Task: estimate the DFT-LDA result for CsBr2F [P4/mmm].
Answer: min. optical phonon freq. at Γ (imag. as negative) 50.13 cm⁻¹, average high-frequency dielectric constant 3.833 and static refractive index n(0) averaged over directions 1.958

Task: estimate the DFT (PBEsol) result for YLuO3 [P3m1] (at the lattice parameters of LaLuO3).
Answer: min. optical phonon freq. at Γ (imag. as negative) 102.0 cm⁻¹

Q: What does DFT (PBEsol) give for MgZnO2 [P4/mmm]?
A: The min. optical phonon freq. at Γ (imag. as negative) is 185.3 cm⁻¹ and the average high-frequency dielectric constant is 4.274.

Q: What does PET-OMat-S (machine-learned potential) give for C5Si7 [Cm]?
A: The min. optical phonon freq. at Γ (imag. as negative) is 88.68 cm⁻¹.

Task: estimate the EAM (force field) result for Fe4Co2PtNi [Amm2] (remark: doubtful: it relaxed to a cell whose proportions differ from the given one's by over 8%).
Answer: min. optical phonon freq. at Γ (imag. as negative) 108.8 cm⁻¹

Q: What does PET-OMat-S (machine-learned potential) give for In3GaYN5 [R3m]?
A: The min. optical phonon freq. at Γ (imag. as negative) is 41.79 cm⁻¹.

Q: What does MACE-MPA-0 (machine-learned potential) give for RuCoPtAg [Pmmm]?
A: The min. optical phonon freq. at Γ (imag. as negative) is 71.43 cm⁻¹.

Task: estimate the PET-OMat-S (machine-learned potential) result for Cd5HgS6 [P3m1] (on the lattice of Cd5HgSe6).
Answer: min. optical phonon freq. at Γ (imag. as negative) 22.86 cm⁻¹

Task: estimate the MACE-MPA-0+D3(BJ) (machine-learned potential) result for In2AlSb3 [P3m1].
Answer: min. optical phonon freq. at Γ (imag. as negative) 22.37 cm⁻¹

Q: What does MACE-MPA-0+D3(BJ) (machine-learned potential) give for SiCO4 [C2]?
A: The min. optical phonon freq. at Γ (imag. as negative) is -55.34 cm⁻¹.

Task: estimate the DFT (PBEsol) result for RuAl2 [I4/mmm] (under uniaxial strain of -1% in the [100] direction).
Answer: min. optical phonon freq. at Γ (imag. as negative) 253.6 cm⁻¹

Q: What does revPBE give for fluorite calcium fluoride (shear strain of +4.5% between the [001] and [110] directions)?
A: The min. optical phonon freq. at Γ (imag. as negative) is 183.3 cm⁻¹, the average high-frequency dielectric constant is 2.221 and the static refractive index n(0) averaged over directions is 1.490.
In experiments on unstrained CaF2 (Fm-3m), the refractive index is 1.434 (at 589 nm). In experiments on unstrained CaF2 (fluorite, Fm-3m), the electronic permittivity is 2.06 (above 10^12 Hz).